According to rVV10, SOCl2 [P21/m] (at 4 GPa) has a volume of 19.4 Å³ per atom.
At the vdW-DF-C09 level, Pt2Mo-type Ni2V [Immm] shows a volume of 11.0 Å³ per atom. Experimentally, Ni2V (Immm) has a volume of 11.57 Å³/atom (diffraction).
At the BLYP level, tetragonal AgBeCuGeSe4 [I-4] shows a volume of 23.9 Å³ per atom.
According to PET-OMAD-S (machine-learned potential), monoclinic Cd5MgTe7Zn [Cm] has a volume of 33.2 Å³ per atom.
At the GGA-PBEsol level, monoclinic Hf3Rh4Ta [Cm] shows a volume of 16.9 Å³ per atom.
At the PET-OMat-S (machine-learned potential) level, ferroelectric LiNbO3 [R3c] (-0.5% biaxial strain in the (11-20) plane) shows a volume of 11.0 Å³ per atom. Experimentally, unstrained LiNbO3 (R3c) has a volume of 10.62 Å³/atom (300 K, diffraction).
According to GGA-PBEsol, trigonal Al3CoCuNi [P3m1] has a volume of 11.9 Å³ per atom.
According to PET-OMAD-S (machine-learned potential), Si4Ge3Sn [Pm] has a volume of 22.6 Å³ per atom.
According to GGA-PBEsol, monoclinic N3Ta2V [Cm] has a volume of 10.0 Å³ per atom.
According to WC, trigonal C3Ge2Mo [P3m1] has a volume of 12.3 Å³ per atom.
At the GAM level, Cu2InGaTe4 [I-4] shows a volume of 31.8 Å³ per atom.
At the r²SCAN level, tetragonal Na2O4SiSr [I-42m] shows a volume of 13.1 Å³ per atom.
According to PET-OMat-S (machine-learned potential), tetragonal B2NP [P-4m2] (+3% biaxial strain in the (110) plane) has a volume of 9.0 Å³ per atom.
According to SevenNet-0 (machine-learned potential), tetragonal Al4Ta2Zr [I4/mmm] has a volume of 18.1 Å³ per atom.
According to r2SCAN-L, tetragonal Co2NiTa [P4/mmm] has a volume of 12.0 Å³ per atom.
According to r²SCAN, InB4N5 [Imm2] (at 3 GPa) has a volume of 7.3 Å³ per atom.
At the GGA-PBEsol level, BaNiSn3 [I4mm] (-2% biaxial strain in the (001) plane) shows a volume of 24.2 Å³ per atom.
At the DFT-LDA level, cubic F3HLi4 [Pm-3m] shows a volume of 7.6 Å³ per atom.
According to PET-OMat-S (machine-learned potential), orthorhombic Pt6TaV [Cmmm] (+0.8% biaxial strain in the (001) plane) has a volume of 15.6 Å³ per atom.
According to GGA-PBEsol, monoclinic Ba2Li2S5Zr [C2/m] (-1% biaxial strain in the (001) plane) has a volume of 22.3 Å³ per atom.
According to HISS+SOC, C15 Cr2Nb [Fd-3m] (-1.6% uniaxial strain along [001]) has a volume of 13.5 Å³ per atom. In experiments on unstrained Cr2Nb (Fd-3m), the volume is 14.13 Å³/atom (diffraction).
At the AM05 level, Ti3Fe3Ir3InGa2 [Imm2] shows a volume of 13.5 Å³ per atom.
According to SOGGA, monoclinic Cu2Mo [C2/c] has a volume of 12.7 Å³ per atom.
According to DFT-LDA, β-N4Si3 (-1.5% uniaxial strain along [11-20]) has a volume of 10.2 Å³ per atom. Measurements on unstrained N4Si3 (P63/m) find a volume of 10.39 Å³/atom (150 K, diffraction).